{"compound": "HT-TiPtGe", "space_group": "Pnma", "system": "(001) plane strained biaxially by -2.25%", "method": "r2SCAN", "atomic volume [Å³ per atom]": 15.2}
{"compound": "Ag2SnSe2Te", "space_group": "Cmc21", "system": "external pressure of 1 GPa", "method": "GAM", "atomic volume [Å³ per atom]": 32.1}
{"compound": "Cu2CdSiSe4", "space_group": "I-42m", "method": "r2SCAN", "atomic volume [Å³ per atom]": 22.4}
{"compound": "TaTe2", "space_group": "Pa-3", "method": "rev-vdW-DF2", "atomic volume [Å³ per atom]": 26.7, "observed": "TaTe2 (C2/m): volume = 26.32 Å³/atom (diffraction)"}
{"compound": "Au-Ag compound AuAg8", "space_group": "I4/mmm", "system": "(001) plane strained biaxially by +1.5%", "method": "PBEsol", "atomic volume [Å³ per atom]": 16.8}
{"compound": "SrPb4Se4S", "space_group": "Immm", "system": "(100) plane strained biaxially by -3%", "method": "HSE06", "atomic volume [Å³ per atom]": 28.0}
{"compound": "VO2 (vanadium oxide)", "space_group": "Cmcm", "method": "r2SCAN", "remark": "doubtful: the run may have ended in a false, metastable or unconverged electronic or spin state", "atomic volume [Å³ per atom]": 11.8, "observed": "VO2 (P21/c): volume = 9.79 Å³/atom (diffraction)"}
{"compound": "C6H4BrNO2", "space_group": "P-1", "system": "external pressure of 1.5 GPa", "method": "HSE06+D3", "atomic volume [Å³ per atom]": 10.6, "observed": "C6H4BrNO2 (P-1) at ambient pressure: volume = 11.70 Å³/atom (100 K, diffraction)"}
{"compound": "L10 VPt", "method": "LDA", "atomic volume [Å³ per atom]": 13.5, "observed": "volume = 14.08 Å³/atom (diffraction)"}
{"compound": "La2YBiTe2", "space_group": "Imm2", "system": "+2.4% uniaxial strain along [001]", "method": "HSE06", "atomic volume [Å³ per atom]": 33.2}
{"compound": "Hf-Co-Ga compound HfCoGa2", "space_group": "Cmcm", "system": "(100) plane strained biaxially by -1%", "method": "PET-OMat-S (machine-learned potential)", "atomic volume [Å³ per atom]": 15.2, "observed": "unstrained HfCoGa2 (I4mm): volume = 15.17 Å³/atom (diffraction)"}
{"compound": "V4Mo3", "space_group": "I4/mmm", "method": "PET-OMat-S (machine-learned potential)", "atomic volume [Å³ per atom]": 14.4}
{"compound": "Pt3Ni3GeSi2", "space_group": "I-4m2", "system": "external pressure of 6 GPa", "method": "r2SCAN", "atomic volume [Å³ per atom]": 13.9}
{"compound": "Ag3VS3Te", "space_group": "R3m", "method": "HSE06", "atomic volume [Å³ per atom]": 28.8}
{"compound": "Sc-Ru-Ga-Tl compound Sc2Ru4GaTl", "space_group": "P4/mmm", "method": "PBEsol", "atomic volume [Å³ per atom]": 15.6}
{"compound": "BaIn2", "space_group": "P6/mmm", "method": "PBEsol", "atomic volume [Å³ per atom]": 32.2}
{"compound": "TaF3Cl", "space_group": "Pm-3m", "method": "r2SCAN", "remark": "doubtful", "atomic volume [Å³ per atom]": 13.3}
{"compound": "Y6ScAlN8 (yttrium scandium aluminum nitride)", "space_group": "P2/m", "method": "PBEsol", "atomic volume [Å³ per atom]": 13.2}
{"compound": "XeC2O4F2", "space_group": "C2/m", "system": "(100) plane strained biaxially by -3%", "method": "r²SCAN+D3(BJ)", "atomic volume [Å³ per atom]": 16.2}
{"compound": "HfSi5N8", "space_group": "I-4", "system": "(001) plane strained biaxially by +1%", "method": "SCAN+rVV10", "atomic volume [Å³ per atom]": 10.4}
{"compound": "InScB2N4", "space_group": "I-42m", "method": "MACE-MPA-0 (machine-learned potential)", "atomic volume [Å³ per atom]": 9.8}
{"compound": "KHCl2", "space_group": "R-3m", "method": "HISS", "atomic volume [Å³ per atom]": 31.0}
{"compound": "Ba7Sb3N2", "space_group": "I4/mmm", "method": "SG4", "atomic volume [Å³ per atom]": 33.8}
{"compound": "rhombohedral KNbO3", "space_group": "R3m", "system": "(11-20) plane strained biaxially by -1.5%", "method": "HSE06", "atomic volume [Å³ per atom]": 12.7, "observed": "unstrained KNbO3 (P4mm): volume = 12.98 Å³/atom (diffraction)"}
{"compound": "Cs2BaIrO4 (cesium barium iridium oxide)", "space_group": "I-4m2", "method": "HSE06", "remark": "not the ground state", "atomic volume [Å³ per atom]": 20.9}
{"compound": "SrMnO3", "space_group": "R-3c", "method": "PET-OMat-S (machine-learned potential)", "remark": "not the ground state", "atomic volume [Å³ per atom]": 11.7, "observed": "SrMnO3 (P63/mmc): volume = 11.64 Å³/atom (diffraction)"}
{"compound": "D023 MnPd3", "space_group": "I4/mmm", "system": "-1.5% biaxial strain in the (001) plane", "method": "PBEsol", "atomic volume [Å³ per atom]": 14.2, "observed": "unstrained MnPd3 (I4/mmm): volume = 14.83 Å³/atom (diffraction)"}
{"compound": "CrCo2Ge Heusler alloy", "system": "(110) plane strained biaxially by -4.5%", "method": "MS2", "atomic volume [Å³ per atom]": 10.8}
{"compound": "Ni-Ag-In compound Ni5Ag3In4", "space_group": "P3m1", "system": "uniaxial strain ε = +3% along [11-20]", "method": "MACE-MPA-0 (machine-learned potential)", "atomic volume [Å³ per atom]": 16.0}
{"compound": "GeSi3O8", "space_group": "P2/m", "method": "PET-OMat-S (machine-learned potential)", "atomic volume [Å³ per atom]": 8.5}
{"compound": "BaB6 (barium boride)", "space_group": "Pm-3m", "method": "PET-MAD-S 1.6 (machine-learned potential)", "atomic volume [Å³ per atom]": 11.1, "observed": "volume = 11.11 Å³/atom (diffraction)"}
{"compound": "BaLa5O8 (barium lanthanum oxide)", "space_group": "I-4", "method": "SevenNet-0 (machine-learned potential)", "atomic volume [Å³ per atom]": 16.0}